Y3GaN in Pm-3m, +1.6% uniaxial strain along [001] | r²SCAN | V/N: 21.5 Å³/atom
Li3Tl intermetallic in Fm-3m, no. 225, (111)-plane biaxial strain: +1% | HISS | V/N: 18.9 Å³/atom; vs measured: unstrained Li3Tl (Fm-3m): volume = 18.55 Å³/atom (diffraction)
SbSBr in C2/m, no. 12, at p = 2 GPa | PBEsol+D3(BJ) | V/N: 23.1 Å³/atom; vs measured: SbSBr (Pnma) at ambient pressure: volume = 26.01 Å³/atom (diffraction)
BiSbAs2 in R3m | rVV10 | V/N: 30.0 Å³/atom